First-principles data

| compound | space group | case | method | remark | result | measured |
|---|---|---|---|---|---|---|
| TaTiMo | I4mm | - | DFT (PBEsol) | - | density of states N(E) averaged over approximately EF ± 0.2 eV 1.399 states/eV per atom; ⟨vF⟩ 3.199 10⁵ m/s; C11 286.7 GPa; C12 118.5 GPa; C13 135.7 GPa; C33 260.0 GPa | - |
| tetragonal ordered Ta0.25Nb0.75 | P4/mmm | - | DFT (PBEsol) | - | density of states N(E) averaged over approximately EF ± 0.2 eV 1.474 states/eV per atom; ⟨vF⟩ 4.857 10⁵ m/s; Drude ħω_p (rms average over x, y and z) 8.704 eV; in-plane Drude plasma frequency 8.652 eV; Drude ħω_p (c-axis component) 8.806 eV; directionally averaged resistivity–mean free path product 4.212 10⁻¹⁶ Ω m² | - |
| tetragonal MoWC | I-4m2 | - | DFT (r2SCAN) | - | density of states N(E) averaged over approximately EF ± 0.2 eV 0.369 states/eV per atom; Voigt–Reuss–Hill shear modulus 187.4 GPa; VRH Young's modulus 469.1 GPa; C11 678.3 GPa; C12 119.5 GPa; C13 179.7 GPa | - |
| cubic Pd3Lu | Pm-3m | - | AM05 | - | density of states N(E) averaged over approximately EF ± 0.2 eV 0.645 states/eV per atom; ⟨vF⟩ 3.864 10⁵ m/s | - |
| cubic SnMg2 | - | under 2 GPa pressure | revPBE | doubtful | density of states N(E) averaged over approximately EF ± 0.2 eV 0.063 states/eV per atom | - |
| gamma-AlTi | - | - | vdW-DF | - | density of states N(E) averaged over approximately EF ± 0.2 eV 0.901 states/eV per atom; ⟨vF⟩ 3.657 10⁵ m/s | - |
| rhombohedral Sb | - | +2% biaxial strain parallel to (0001), zero out-of-plane strain | DFT (PBEsol) | doubtful: the k-mesh, or the interpolation on it, may be too coarse | density of states N(E) averaged over approximately EF ± 0.2 eV 0.059 states/eV per atom | - |
| fcc Au | - | under biaxial strain of +3% in the (110) plane | BLYP | - | density of states N(E) averaged over approximately EF ± 0.2 eV 0.295 states/eV per atom; ⟨vF⟩ 13.66 10⁵ m/s; Drude ħω_p (rms average over x, y and z) 8.513 eV; directionally averaged resistivity–mean free path product 9.332 10⁻¹⁶ Ω m²; mean biaxial stress (tension positive) 3.419 GPa | unstrained Au (Fm-3m): plasma energy = 9.02 eV (Drude fit to measurements, epsilon infinity taken as 1) |
| tetragonal AlCuAgZr | P4mm | in the unit cell of TiAgCuAl | DFT (r2SCAN) | - | density of states N(E) averaged over approximately EF ± 0.2 eV 0.583 states/eV per atom; ⟨vF⟩ 4.808 10⁵ m/s | - |
| AlB2-type MgB2 | - | -2.4% biaxial strain parallel to (11-20), zero out-of-plane strain | DFT (PBE) | - | density of states N(E) averaged over approximately EF ± 0.2 eV 0.228 states/eV per atom; ⟨vF⟩ 8.490 10⁵ m/s; Drude ħω_p (rms average over x, y and z) 7.265 eV; directionally averaged resistivity–mean free path product 8.638 10⁻¹⁶ Ω m²; total energy per atom referenced to zero strain 14.10 meV atom⁻¹; mean biaxial stress (tension positive) -10.30 GPa | MgB2 (P6/mmm): plasma energy = 6.3 eV (roughly, along c, from the spectral weight below 1.7 eV, at room temperature, by ellipsometry and reflectivity, on a single crystal) |
| trigonal HfTi2CN2 | P3m1 | - | DFT (r2SCAN) | - | density of states N(E) averaged over approximately EF ± 0.2 eV 0.355 states/eV per atom | - |
| B2 RuZr | - | under biaxial strain of -1.5% in the (001) plane | WC | - | density of states N(E) averaged over approximately EF ± 0.2 eV 0.310 states/eV per atom; total energy per atom referenced to zero strain 9.069 meV atom⁻¹; mean biaxial stress (tension positive) -5.836 GPa | - |
| CsCl-type PdMg | - | - | revPBE | - | density of states N(E) averaged over approximately EF ± 0.2 eV 0.446 states/eV per atom; ⟨vF⟩ 7.928 10⁵ m/s; Drude ħω_p (rms average over x, y and z) 7.603 eV; directionally averaged resistivity–mean free path product 8.120 10⁻¹⁶ Ω m² | - |
| hexagonal AlSrSi | P-6m2 | - | DFT (r2SCAN) | - | density of states N(E) averaged over approximately EF ± 0.2 eV 0.386 states/eV per atom; ⟨vF⟩ 6.010 10⁵ m/s; Drude ħω_p (rms average over x, y and z) 3.997 eV; in-plane Drude plasma frequency 4.322 eV; Drude ħω_p (c-axis component) 3.248 eV; directionally averaged resistivity–mean free path product 19.77 10⁻¹⁶ Ω m² | - |
| hexagonal AlC2 | P6/mmm | in the unit cell of AlB2 | DFT (r2SCAN) | - | density of states N(E) averaged over approximately EF ± 0.2 eV 0.381 states/eV per atom; ⟨vF⟩ 9.510 10⁵ m/s; Drude ħω_p (rms average over x, y and z) 12.19 eV; in-plane Drude plasma frequency 13.51 eV; Drude ħω_p (c-axis component) 9.001 eV; directionally averaged resistivity–mean free path product 3.997 10⁻¹⁶ Ω m² | - |
| breithauptite (NiSb) | P63/mmc | +1.5% uniaxial strain along [0001] | DFT (PBEsol) | - | density of states N(E) averaged over approximately EF ± 0.2 eV 0.489 states/eV per atom; ⟨vF⟩ 6.330 10⁵ m/s; Drude ħω_p (rms average over x, y and z) 6.441 eV; in-plane Drude plasma frequency 6.605 eV; Drude ħω_p (c-axis component) 6.099 eV; directionally averaged resistivity–mean free path product 9.633 10⁻¹⁶ Ω m² | - |
| B19 IrW | - | under biaxial strain of +1.5% in the (001) plane | DFT (r2SCAN) | - | density of states N(E) averaged over approximately EF ± 0.2 eV 0.589 states/eV per atom; ⟨vF⟩ 5.976 10⁵ m/s; Drude ħω_p (rms average over x, y and z) 6.512 eV; directionally averaged resistivity–mean free path product 7.809 10⁻¹⁶ Ω m²; total energy per atom referenced to zero strain 15.27 meV atom⁻¹; mean biaxial stress (tension positive) 10.69 GPa | - |
| tetragonal CuRu2Ti | P4/mmm | - | WC | - | density of states N(E) averaged over approximately EF ± 0.2 eV 1.095 states/eV per atom; ⟨vF⟩ 2.848 10⁵ m/s | - |
| Mn2B | I4/mcm | - | DFT-LDA | - | density of states N(E) averaged over approximately EF ± 0.2 eV 0.765 states/eV per atom | - |
| cubic CuMo3 | Pm-3m | - | DFT (r2SCAN) | - | density of states N(E) averaged over approximately EF ± 0.2 eV 0.513 states/eV per atom; ⟨vF⟩ 6.937 10⁵ m/s | - |
| cubic Ni2AuSi | Fm-3m | - | DFT-LDA | - | density of states N(E) averaged over approximately EF ± 0.2 eV 0.514 states/eV per atom; ⟨vF⟩ 6.506 10⁵ m/s | - |
| trigonal InPd2Au | P-3m1 | - | DFT-LDA | doubtful | density of states N(E) averaged over approximately EF ± 0.2 eV 0.418 states/eV per atom; ⟨vF⟩ 6.706 10⁵ m/s | - |
| tetragonal CuMgO2 | P-4m2 | - | DFT (PBEsol) | doubtful | density of states N(E) averaged over approximately EF ± 0.2 eV 0.208 states/eV per atom; DOS spin polarization near EF 41.65 % | - |
| cubic Laves phase Ir2Sr | - | under biaxial strain of +3% in the (001) plane | r²SCAN+SOC | - | density of states N(E) averaged over approximately EF ± 0.2 eV 0.984 states/eV per atom; total energy per atom referenced to zero strain 20.37 meV atom⁻¹; mean biaxial stress (tension positive) 5.576 GPa | - |